rSCAN run on tetragonal Br1 F1 Na2 (110) surface in P4/mmm, 5.6 Å slab finished: E_vac − E_VBM = 7.33 eV
PBE run on orthorhombic SrCuO2 finished: volume = 14.7 Å³/atom
rVV10 run on Mo2SeTe3 in P3m1, neutral Se-on-Te antisite (site 1 of 3), 24-atom cell, from the pure elements finished: defect formation enthalpy ΔHf = -0.59 eV
PBE run on monoclinic Ge6 Sb2 Si10 W9 in Cm, pair in the middle configuration finished: length of lattice vector a = 8.826 Å, unit-cell parameter b = 9.952 Å, c-axis lattice parameter = 9.968 Å, shortest Sb···Sb pair distance d_min = 3.296 Å
r2SCAN run on In5P2AsSb2 in R3m, (11-20) surface, 6.5 Å film finished: calculated electronic band gap = 0.70 eV
bond-order (force field) run on wurtzite CdSe in P6_3mc finished: volume = 27.6 Å³/atom [experiment: volume 28.05 Å³/atom (diffraction)]
PBEsol run on Pt2GeSi in Pmc21, (010) surface, 6.0 Å film finished: surface energy σ = 1.94 J/m2
PBE run on chalcopyrite CuInSe2 in I-42d finished: Hill-averaged shear modulus GH = 21.67 GPa, Hill-averaged Young's modulus = 57.26 GPa, elastic stiffness constant C11 = 70.50 GPa, elastic stiffness constant C12 = 44.62 GPa, elastic stiffness constant C13 = 44.75 GPa, elastic stiffness constant C33 = 71.27 GPa [experiment: shear modulus 21.81 GPa (polycrystal, 295 K, from pulse-echo speeds of sound), Young's modulus 68.8 GPa (chalcopyrite, ultrasound)]
PBE run on tetragonal Mn1 N1 Nb1 (110) surface in I4_1md, 6.0 Å slab finished: surface energy σ = 1.92 J/m2
SevenNet-0 (machine-learned potential) run on Mg8As4Br3Cl in R-3m (remark: doubtful: the cell and its end members may not have kept one structure) finished: ΔH_mix relative to Mg2AsBr (R-3m) and Mg2AsCl (R-3m) = 1.122 meV atom⁻¹
PBE run on orthorhombic ordered Mg0.25Cd0.25Zn0.5O (010) surface in Amm2, 12.0 Å slab finished: workfunction = 5.42 eV
PBE0@PBE run on 4H-SiC (10-10) surface in P6_3mc, H-capped slab of thickness 5.3 Å finished: electron affinity χ = 1.22 eV
PET-OMat-S (machine-learned potential) run on cubic C3 Ge1 Si4 in P-43m finished: bulk elastic modulus = 155 GPa
PBE run on trigonal ordered W0.5Mo0.5SeTe in P3m1, Mo_{Te}^× defect (next to 3 Mo), 24-atom simulation cell finished: total spin moment per cell = 2 μB, maximum local spin moment = 1.635 μB
PBEsol run on HfSiO4 in I41/amd, (110) surface, 7.0 Å film finished: E_vac − E_VBM = 7.87 eV
PBEsol run on rhombohedral Co1 Ge2 Ni1 Si2 (11-20) surface in R3m, 5.8 Å slab finished: surface energy σ = 1.46 J/m2
r2SCAN+rVV10 run on monoclinic ordered SnS1.25Se0.5Te0.25 in Cm, As_{Se} defect, on 1 of 4 sublattice sites (remark: doubtful: it includes the strain energy of another functional's geometry) finished: substitution energy E_sub = 1.51 eV
r2SCAN run on cubic ordered Al0.25In0.75P in P-43m, In_{Al}^× defect, 32-atom cell, μi = μi(pure element) finished: defect formation enthalpy ΔHf = 0.71 eV
PBEsol run on ScTaB4 in Pmmm, P substituting for B (site 1 of 2), 12.5% P finished: length of lattice vector a = 3.151 Å, unit-cell parameter b = 3.420 Å, c-axis lattice parameter = 5.475 Å, average distance from the dopant site to its 3 nearest neighbors = 1.943 Å, change in cell volume per atom = 6.327 %
r2SCAN+D3(BJ) run on trigonal ordered AlSe0.75S0.25 in P3m1, Cd_{Al} defect (site 4 of 4), on 1 of 16 sublattice sites finished: length of lattice vector a = 3.728 Å, c-axis lattice parameter = 16.14 Å, average distance from the dopant site to its 4 nearest neighbors = 2.613 Å, change in cell volume per atom = 0.429 %
PET-OMat-S (machine-learned potential) run on tetragonal ordered Sn0.0625Ge0.0625Si0.875 in P-42m, Vac_{Si}^× defect (site 3 of 5), 32-atom cell, μi = μi(pure element) finished: defect formation enthalpy ΔHf = 2.92 eV
LDA run on trigonal Ge3 Si2 Sn1 (11-20) surface in P3m1, H-capped slab of thickness 8.1 Å finished: E_vac − E_VBM = 4.41 eV
PBEsol run on orthorhombic Ge1 Sc2 Se1 Te3 (100) surface in Imm2, 11.4 Å slab finished: mean distance to the closest neighbouring atom = 2.676 Å, slab thickness between the outermost nuclei = 9.329 Å, shortest interatomic contact = 2.531 Å
r2SCAN run on Ta in Im-3m, neutral H interstitial, 32-atom cell, from the pure elements finished: defect formation enthalpy ΔHf = -0.46 eV
GLLB-SC run on orthorhombic ordered Sb2S1.5Se1.5 in Pmn2_1, free-standing 2D crystal, 1L finished: calculated lowest direct band-gap energy E_dir = 2.234 eV [experiment: Sb2S1.5Se1.5 (alloy, Pnma): band gap 1.33 eV (nanostructure, optical absorption)]
MACE-MPA-0 (machine-learned potential) run on tetragonal ordered Ba0.5Sr0.5HfO3 in I-42m finished: lowest Γ-point phonon frequency excluding acoustic modes (imaginary reported as negative) = -40.85 cm⁻¹
PBEsol run on Pt3S2Se4 in C2/m finished: shortest interatomic contact = 2.398 Å
PBEsol run on trigonal Na6 O5 S1 in P3 finished: static εr = 7.0
HSE06@PBE run on monoclinic ordered In0.25Ga0.75Se in P2_1/m, free-standing 2D crystal, N = 2 layers finished: calculated lowest direct band-gap energy E_dir = 2.087 eV
PBEsol run on tetragonal ordered In0.5Ga0.5Se (110) surface in P4/mmm, 8.5 Å slab finished: density of states within about 0.2 eV of the Fermi energy = 0.422 states/eV per atom
PBEsol run on Hf3S3TeSe2, sheet finished: electron affinity χ = 4.94 eV
PET-OMat-S (machine-learned potential) run on LiMg4B3N6 in Im-3m finished: volume = 10.6 Å³/atom